DFT results

beta-tricopper antimonide was studied in r2SCAN meta-GGA, where its volume equals 14.7 Å³/atom.
Within r2SCAN meta-GGA, ThHg<sub>2</sub> [P6/mmm] is found to have a volume of 25.1 Å³/atom. Measurements on ThHg2 (P63/mmc) find a volume of 24.96 Å³/atom (diffraction).